First-principles data

- Al2InP2Sb in I-4m2, no. 119: PBEsol (remark: doubtful) total (electronic + ionic) dielectric constant 13
- BiScPbSrO6 in R3, no. 146: PBEsol total (electronic + ionic) dielectric constant 48
- HfSiO4 in I41/amd: PBEsol total (electronic + ionic) dielectric constant 12 [lab value: static permittivity 9.71 (powder, LCR meter at 1 MHz)]
- TiZrBa2O6 in Fm-3m, no. 225: PBEsol total (electronic + ionic) dielectric constant 101